Crystal & Space group & Case & Functional & Calculated electronic band gap [eV] & expt. \\
\hline
Rb2NiCr2Te4 & Fmmm & - & HSE & 1.4 & - \\
SrPdF6 & R-3 & - & r²SCAN & 2.6 & - \\
ZnWN2 & P63mc & - & r²SCAN & 0.2 & - \\
CaMn2GeN4 & Cmcm & - & r²SCAN & 1.5 & - \\
Ta3Ni4WTe4 & P2/m & - & r²SCAN+rVV10 & 0.0 & - \\
Mn2VS3 & Immm & - & r²SCAN+rVV10 & 1.5 & - \\
Sc3Ge & P21/m & - & r²SCAN & 0.0 & - \\
YPdGe & Pnma & - & r²SCAN & 0.0 & - \\
Mn2F5 & P-1 & - & HSE & 2.9 & - \\
Ag2RuSiSe5 & P-1 & spin-restricted & r²SCAN+rVV10 & 0.5 & - \\
La3NiAlS7 & P63 & - & r²SCAN & 1.7 & - \\
MoNi3As3 & Pbam & - & r²SCAN & 0.0 & - \\
BiZn2Mn2GaTe4 & Pmn21 & - & HSE & 1.4 & - \\
ordered Sc0.2In0.8N & R3m & - & r²SCAN & 0.5 & - \\
SrGdMnRhO6 & P21 & - & r²SCAN+U & 0.5 & - \\
K4Ag18Te11 & Fm-3m & - & HSE & 0.0 & - \\
CaCuGe3 & Cmmm & - & r²SCAN & 0.0 & - \\
MnVO4 & Cm & - & r²SCAN+U & 1.0 & - \\
tungsten diboride & Pnma & - & r²SCAN & 0.0 & WB2 (P63/mmc): band gap 0 eV (metallic, no gap) \\
Ti3Mn2N & R32 & - & r²SCAN & 0.0 & - \\
PtGeS3 & Pnma & - & vdW-DF-cx & 0.0 & - \\
ordered Ta0.5Nb0.5O2 & P21 & - & HSE & 1.1 & - \\
NiAs-type FeS & P63/mmc & - & HSE & 1.1 & FeS (P-62c): band gap 0.1 eV (p-type) \\
Ca2(BO3)F & Pnma & - & HSE & 6.1 & - \\
NaLaAlMoO6 & P4/nmm & - & HSE & 1.6 & - \\
SrCa2O3 & P-3m1 & - & HSE & 5.0 & - \\
SrY3HfN5 & C2/c & - & r²SCAN & 0.8 & - \\
Ni2GaAl3As2 & P3m1 & spin-restricted & r²SCAN & 0.0 & - \\
SrHfPtAu2 & C2/c & - & r²SCAN & 0.0 & - \\
BaSi(PO4)2 & C2/m & - & HSE & 7.5 & - \\
AgBe2AlS4 & Pc & - & r²SCANh & 4.2 & - \\
Ba2Hf7O16 & R-3 & - & HSE & 5.7 & - \\